BiSnSr₂As (space group P2₁/m) by HSE06 hybrid DFT → computed Eg 0.4 eV
PtLiF₆ (space group R-3) by HSE06 hybrid DFT → computed Eg 1.3 eV
SnNiF₄ (space group C2/c) by HSE06 hybrid DFT → computed Eg 4.9 eV
WMoSe2S2 (space group P-6m2) by HSE06 hybrid DFT → computed Eg 1.3 eV; vs measured: WMoSe2S2 (alloy, P63/mmc): optical gap = 1.74 eV (nanostructure, UV-Vis absorbance)